DFT results

With hybrid DFT (HSE06), we obtain for ordered AgIn0.5Ga0.5S2 [I-4] an a-axis lattice thermal conductivity at room temperature (BTE, HSE06) of 1.44 W/m-K, a BTE-calculated LTC along the b axis at room temperature using HSE06 of 1.44 W/m-K, a c-axis lattice thermal conductivity at room temperature from the Boltzmann transport equation with HSE06 of 1.31 W/m-K, a phonon mean free path at 50% cumulative lattice thermal conductivity at room temperature (BTE, HSE06) of 52.4 nm, a HSE06-BTE average κ_lat at room temperature with no isotope scattering of 1.40 W/m-K and a relative contribution of four-phonon processes to the scattering of heat-carrying modes at room temperature, from the Boltzmann transport equation with HSE06 of 28.0 %.

With hybrid DFT (HSE06), we obtain for pyrochlore dysprosium stannate an a-axis lattice thermal conductivity at room temperature (BTE, HSE06) of 2.33 W/m-K, a BTE-calculated LTC along the b axis at room temperature using HSE06 of 2.33 W/m-K, a c-axis lattice thermal conductivity at room temperature from the Boltzmann transport equation with HSE06 of 2.33 W/m-K, a phonon mean free path at 50% cumulative lattice thermal conductivity at room temperature (BTE, HSE06) of 15.8 nm, a HSE06-BTE average κ_lat at room temperature with no isotope scattering of 2.34 W/m-K and a relative contribution of four-phonon processes to the scattering of heat-carrying modes at room temperature, from the Boltzmann transport equation with HSE06 of 26.3 %.

Calculations on PtSnTe [P2_13] with hybrid DFT (HSE06) yield an a-axis lattice thermal conductivity at room temperature (BTE, HSE06) of 11.82 W/m-K, a BTE-calculated LTC along the b axis at room temperature using HSE06 of 11.82 W/m-K, a c-axis lattice thermal conductivity at room temperature from the Boltzmann transport equation with HSE06 of 11.82 W/m-K, a phonon mean free path at 50% cumulative lattice thermal conductivity at room temperature (BTE, HSE06) of 111.3 nm, a HSE06-BTE average κ_lat at room temperature with no isotope scattering of 12.11 W/m-K and a relative contribution of four-phonon processes to the scattering of heat-carrying modes at room temperature, from the Boltzmann transport equation with HSE06 of 3.6 %.

Calculations on Ag2CdSiTeSe3 [Cm] with hybrid DFT (HSE06) yield an a-axis lattice thermal conductivity at room temperature (BTE, HSE06) of 0.89 W/m-K, a BTE-calculated LTC along the b axis at room temperature using HSE06 of 0.89 W/m-K, a c-axis lattice thermal conductivity at room temperature from the Boltzmann transport equation with HSE06 of 0.80 W/m-K, a phonon mean free path at 50% cumulative lattice thermal conductivity at room temperature (BTE, HSE06) of 56.1 nm, a HSE06-BTE average κ_lat at room temperature with no isotope scattering of 0.88 W/m-K and a relative contribution of four-phonon processes to the scattering of heat-carrying modes at room temperature, from the Boltzmann transport equation with HSE06 of 23.0 %.

With hybrid DFT (HSE06), we obtain for KAgHfTe3 [P2_1/m] an a-axis lattice thermal conductivity at room temperature (BTE, HSE06) of 0.44 W/m-K, a BTE-calculated LTC along the b axis at room temperature using HSE06 of 1.38 W/m-K, a c-axis lattice thermal conductivity at room temperature from the Boltzmann transport equation with HSE06 of 0.66 W/m-K, a phonon mean free path at 50% cumulative lattice thermal conductivity at room temperature (BTE, HSE06) of 16.9 nm, a HSE06-BTE average κ_lat at room temperature with no isotope scattering of 0.90 W/m-K and a relative contribution of four-phonon processes to the scattering of heat-carrying modes at room temperature, from the Boltzmann transport equation with HSE06 of 10.6 %.

Calculations on Zn4BeS5 [I-4m2] with hybrid DFT (HSE06) yield an a-axis lattice thermal conductivity at room temperature (BTE, HSE06) of 21.10 W/m-K, a BTE-calculated LTC along the b axis at room temperature using HSE06 of 21.10 W/m-K, a c-axis lattice thermal conductivity at room temperature from the Boltzmann transport equation with HSE06 of 15.47 W/m-K, a phonon mean free path at 50% cumulative lattice thermal conductivity at room temperature (BTE, HSE06) of 252.9 nm, a HSE06-BTE average κ_lat at room temperature with no isotope scattering of 20.27 W/m-K and a relative contribution of four-phonon processes to the scattering of heat-carrying modes at room temperature, from the Boltzmann transport equation with HSE06 of 12.0 %.

With hybrid DFT (HSE06), we obtain for MgAlCrO4 [Imma] (remark: without scattering by spins) an a-axis lattice thermal conductivity at room temperature (BTE, HSE06) of 38.43 W/m-K, a BTE-calculated LTC along the b axis at room temperature using HSE06 of 44.69 W/m-K, a c-axis lattice thermal conductivity at room temperature from the Boltzmann transport equation with HSE06 of 43.17 W/m-K, a HSE06-BTE average κ_lat at room temperature with no isotope scattering of 42.73 W/m-K and a κ_L along the highest-κ_L direction (BTE, HSE06, 300 K) of 44.69 W/m-K.

With hybrid DFT (HSE06), we obtain for CuGaSeS [I2_12_12_1] an a-axis lattice thermal conductivity at room temperature (BTE, HSE06) of 6.30 W/m-K, a BTE-calculated LTC along the b axis at room temperature using HSE06 of 6.61 W/m-K, a c-axis lattice thermal conductivity at room temperature from the Boltzmann transport equation with HSE06 of 6.71 W/m-K, a phonon mean free path at 50% cumulative lattice thermal conductivity at room temperature (BTE, HSE06) of 149.4 nm, a HSE06-BTE average κ_lat at room temperature with no isotope scattering of 6.59 W/m-K and a relative contribution of four-phonon processes to the scattering of heat-carrying modes at room temperature, from the Boltzmann transport equation with HSE06 of 13.2 %.

Calculations on β-lanthanum scandium borate [R32] with hybrid DFT (HSE06) yield an a-axis lattice thermal conductivity at room temperature (BTE, HSE06) of 3.41 W/m-K, a BTE-calculated LTC along the b axis at room temperature using HSE06 of 3.41 W/m-K, a c-axis lattice thermal conductivity at room temperature from the Boltzmann transport equation with HSE06 of 3.23 W/m-K, a phonon mean free path at 50% cumulative lattice thermal conductivity at room temperature (BTE, HSE06) of 6.8 nm, a HSE06-BTE average κ_lat at room temperature with no isotope scattering of 3.40 W/m-K and a relative contribution of four-phonon processes to the scattering of heat-carrying modes at room temperature, from the Boltzmann transport equation with HSE06 of 22.5 %. When LaSc3(BO3)4 (monoclinic, C2/c) is measured, the thermal conductivity is 3.2 W/(m K) (single crystal, 300 K, undoped).

With hybrid DFT (HSE06), we obtain for Ag2CdGeTe4 [I-42m] an a-axis lattice thermal conductivity at room temperature (BTE, HSE06) of 1.44 W/m-K, a BTE-calculated LTC along the b axis at room temperature using HSE06 of 1.44 W/m-K, a c-axis lattice thermal conductivity at room temperature from the Boltzmann transport equation with HSE06 of 1.13 W/m-K, a phonon mean free path at 50% cumulative lattice thermal conductivity at room temperature (BTE, HSE06) of 61.7 nm, a HSE06-BTE average κ_lat at room temperature with no isotope scattering of 1.35 W/m-K and a relative contribution of four-phonon processes to the scattering of heat-carrying modes at room temperature, from the Boltzmann transport equation with HSE06 of 24.0 %.

With hybrid DFT (HSE06), we obtain for MgHfO3 [R3c] an a-axis lattice thermal conductivity at room temperature (BTE, HSE06) of 10.94 W/m-K, a BTE-calculated LTC along the b axis at room temperature using HSE06 of 10.94 W/m-K, a c-axis lattice thermal conductivity at room temperature from the Boltzmann transport equation with HSE06 of 13.19 W/m-K, a phonon mean free path at 50% cumulative lattice thermal conductivity at room temperature (BTE, HSE06) of 67.8 nm, a HSE06-BTE average κ_lat at room temperature with no isotope scattering of 11.79 W/m-K and a relative contribution of four-phonon processes to the scattering of heat-carrying modes at room temperature, from the Boltzmann transport equation with HSE06 of 4.2 %.

With hybrid DFT (HSE06), we obtain for FeCrTeO6 [P4_2nm] (remark: without scattering by spins) an a-axis lattice thermal conductivity at room temperature (BTE, HSE06) of 23.48 W/m-K, a BTE-calculated LTC along the b axis at room temperature using HSE06 of 23.48 W/m-K, a c-axis lattice thermal conductivity at room temperature from the Boltzmann transport equation with HSE06 of 26.53 W/m-K, a HSE06-BTE average κ_lat at room temperature with no isotope scattering of 24.94 W/m-K and a κ_L along the highest-κ_L direction (BTE, HSE06, 300 K) of 26.53 W/m-K.

Calculations on BeAl2SiN4 [I-42m] with hybrid DFT (HSE06) yield an a-axis lattice thermal conductivity at room temperature (BTE, HSE06) of 107.67 W/m-K, a BTE-calculated LTC along the b axis at room temperature using HSE06 of 107.67 W/m-K, a c-axis lattice thermal conductivity at room temperature from the Boltzmann transport equation with HSE06 of 126.62 W/m-K, a phonon mean free path at 50% cumulative lattice thermal conductivity at room temperature (BTE, HSE06) of 134.9 nm, a HSE06-BTE average κ_lat at room temperature with no isotope scattering of 115.17 W/m-K and a relative contribution of four-phonon processes to the scattering of heat-carrying modes at room temperature, from the Boltzmann transport equation with HSE06 of 2.3 %.

Calculations on calcite-type gallium borate [R-3c] with hybrid DFT (HSE06) yield an a-axis lattice thermal conductivity at room temperature (BTE, HSE06) of 15.52 W/m-K, a BTE-calculated LTC along the b axis at room temperature using HSE06 of 15.52 W/m-K, a c-axis lattice thermal conductivity at room temperature from the Boltzmann transport equation with HSE06 of 15.89 W/m-K, a phonon mean free path at 50% cumulative lattice thermal conductivity at room temperature (BTE, HSE06) of 35.4 nm, a HSE06-BTE average κ_lat at room temperature with no isotope scattering of 15.94 W/m-K and a relative contribution of four-phonon processes to the scattering of heat-carrying modes at room temperature, from the Boltzmann transport equation with HSE06 of 3.0 %.

Calculations on Lu2WO6 [P2/c] with hybrid DFT (HSE06) yield an a-axis lattice thermal conductivity at room temperature (BTE, HSE06) of 4.36 W/m-K, a BTE-calculated LTC along the b axis at room temperature using HSE06 of 5.06 W/m-K, a c-axis lattice thermal conductivity at room temperature from the Boltzmann transport equation with HSE06 of 4.34 W/m-K, a phonon mean free path at 50% cumulative lattice thermal conductivity at room temperature (BTE, HSE06) of 45.6 nm, a HSE06-BTE average κ_lat at room temperature with no isotope scattering of 4.51 W/m-K and a relative contribution of four-phonon processes to the scattering of heat-carrying modes at room temperature, from the Boltzmann transport equation with HSE06 of 4.8 %.

Calculations on inverse spinel zinc orthostannate [Imma] with hybrid DFT (HSE06) yield an a-axis lattice thermal conductivity at room temperature (BTE, HSE06) of 10.97 W/m-K, a BTE-calculated LTC along the b axis at room temperature using HSE06 of 14.38 W/m-K, a c-axis lattice thermal conductivity at room temperature from the Boltzmann transport equation with HSE06 of 10.80 W/m-K, a phonon mean free path at 50% cumulative lattice thermal conductivity at room temperature (BTE, HSE06) of 132.7 nm, a HSE06-BTE average κ_lat at room temperature with no isotope scattering of 12.26 W/m-K and a relative contribution of four-phonon processes to the scattering of heat-carrying modes at room temperature, from the Boltzmann transport equation with HSE06 of 7.0 %.

Calculations on ordered Cd0.2Zn0.8Te [P3m1] with hybrid DFT (HSE06) yield an a-axis lattice thermal conductivity at room temperature (BTE, HSE06) of 7.67 W/m-K, a BTE-calculated LTC along the b axis at room temperature using HSE06 of 7.67 W/m-K, a c-axis lattice thermal conductivity at room temperature from the Boltzmann transport equation with HSE06 of 4.66 W/m-K, a phonon mean free path at 50% cumulative lattice thermal conductivity at room temperature (BTE, HSE06) of 153.7 nm, a HSE06-BTE average κ_lat at room temperature with no isotope scattering of 6.87 W/m-K and a relative contribution of four-phonon processes to the scattering of heat-carrying modes at room temperature, from the Boltzmann transport equation with HSE06 of 18.0 %.

With hybrid DFT (HSE06), we obtain for Mg2InAsN4 [Pmn21] an a-axis lattice thermal conductivity at room temperature (BTE, HSE06) of 42.40 W/m-K, a BTE-calculated LTC along the b axis at room temperature using HSE06 of 32.47 W/m-K, a c-axis lattice thermal conductivity at room temperature from the Boltzmann transport equation with HSE06 of 43.29 W/m-K, a phonon mean free path at 50% cumulative lattice thermal conductivity at room temperature (BTE, HSE06) of 461.6 nm, a HSE06-BTE average κ_lat at room temperature with no isotope scattering of 39.96 W/m-K and a HSE06 four-phonon scattering fraction for heat-carrying modes at room temperature of 2.4 %.

Calculations on Ba2P2Se6 [P21/c] with hybrid DFT (HSE06) yield an a-axis lattice thermal conductivity at room temperature (BTE, HSE06) of 0.66 W/m-K, a BTE-calculated LTC along the b axis at room temperature using HSE06 of 0.67 W/m-K, a c-axis lattice thermal conductivity at room temperature from the Boltzmann transport equation with HSE06 of 0.94 W/m-K, a phonon mean free path at 50% cumulative lattice thermal conductivity at room temperature (BTE, HSE06) of 24.3 nm, a HSE06-BTE average κ_lat at room temperature with no isotope scattering of 0.75 W/m-K and a relative contribution of four-phonon processes to the scattering of heat-carrying modes at room temperature, from the Boltzmann transport equation with HSE06 of 11.9 %.

With hybrid DFT (HSE06), we obtain for CdGa4Sb4Se [R3m] an a-axis lattice thermal conductivity at room temperature (BTE, HSE06) of 13.09 W/m-K, a BTE-calculated LTC along the b axis at room temperature using HSE06 of 13.09 W/m-K, a c-axis lattice thermal conductivity at room temperature from the Boltzmann transport equation with HSE06 of 8.12 W/m-K, a phonon mean free path at 50% cumulative lattice thermal conductivity at room temperature (BTE, HSE06) of 154.9 nm, a HSE06-BTE average κ_lat at room temperature with no isotope scattering of 11.65 W/m-K and a relative contribution of four-phonon processes to the scattering of heat-carrying modes at room temperature, from the Boltzmann transport equation with HSE06 of 16.6 %.

With hybrid DFT (HSE06), we obtain for barium yttrium oxide [Pnma] an a-axis lattice thermal conductivity at room temperature (BTE, HSE06) of 3.67 W/m-K, a BTE-calculated LTC along the b axis at room temperature using HSE06 of 8.13 W/m-K, a c-axis lattice thermal conductivity at room temperature from the Boltzmann transport equation with HSE06 of 3.07 W/m-K, a phonon mean free path at 50% cumulative lattice thermal conductivity at room temperature (BTE, HSE06) of 26.0 nm, a HSE06-BTE average κ_lat at room temperature with no isotope scattering of 4.97 W/m-K and a relative contribution of four-phonon processes to the scattering of heat-carrying modes at room temperature, from the Boltzmann transport equation with HSE06 of 6.0 %. Measurements on BaY2O4 (Pnma) find a thermal conductivity of 3.9 W/(m K) (polycrystal, 88% dense, 298 K, laser flash with Neumann-Kopp heat capacity).

Calculations on Sr3AlN3 [P6_3/m] with hybrid DFT (HSE06) yield an a-axis lattice thermal conductivity at room temperature (BTE, HSE06) of 3.89 W/m-K, a BTE-calculated LTC along the b axis at room temperature using HSE06 of 3.89 W/m-K, a c-axis lattice thermal conductivity at room temperature from the Boltzmann transport equation with HSE06 of 6.58 W/m-K, a phonon mean free path at 50% cumulative lattice thermal conductivity at room temperature (BTE, HSE06) of 45.0 nm, a HSE06-BTE average κ_lat at room temperature with no isotope scattering of 4.80 W/m-K and a relative contribution of four-phonon processes to the scattering of heat-carrying modes at room temperature, from the Boltzmann transport equation with HSE06 of 6.5 %.

With hybrid DFT (HSE06), we obtain for Sc4Ga2O [I4/mmm] (remark: without scattering by electrons; metallic, and in good metals electrons carry most of the heat; the lattice part leaves out scattering by electrons, so may be too high) an a-axis lattice thermal conductivity at room temperature (BTE, HSE06) of 8.09 W/m-K, a BTE-calculated LTC along the b axis at room temperature using HSE06 of 8.09 W/m-K, a c-axis lattice thermal conductivity at room temperature from the Boltzmann transport equation with HSE06 of 2.43 W/m-K, a HSE06-BTE average κ_lat at room temperature with no isotope scattering of 6.25 W/m-K and a κ_L along the highest-κ_L direction (HSE06, 300 K) of 8.09 W/m-K.

Calculations on Mg2ZnO3 [P-3m1] with hybrid DFT (HSE06) yield an a-axis lattice thermal conductivity at room temperature (BTE, HSE06) of 13.74 W/m-K, a BTE-calculated LTC along the b axis at room temperature using HSE06 of 13.74 W/m-K, a c-axis lattice thermal conductivity at room temperature from the Boltzmann transport equation with HSE06 of 8.75 W/m-K, a phonon mean free path at 50% cumulative lattice thermal conductivity at room temperature (BTE, HSE06) of 12.9 nm, a HSE06-BTE average κ_lat at room temperature with no isotope scattering of 12.52 W/m-K and a relative contribution of four-phonon processes to the scattering of heat-carrying modes at room temperature, from the Boltzmann transport equation with HSE06 of 9.0 %.